DFT results

wurtzite InAs (space group P6_3mc, #186) was studied in DFT-PBE, where its atomic volume equals 29 Å^3/atom. In experiments on InAs (F-43m), the volume is 27.79 Å³/atom (diffraction).
Within PBE+D3(BJ), a neutral iodine-site vacancy (site 3 of 4) in PbI2 (space group P6_3mc, #186) (36-atom cell) is found to have a mean outward NN displacement Δr around the defect of -0.273 angstrom and a max. displacement of host atoms of 0.283 angstrom.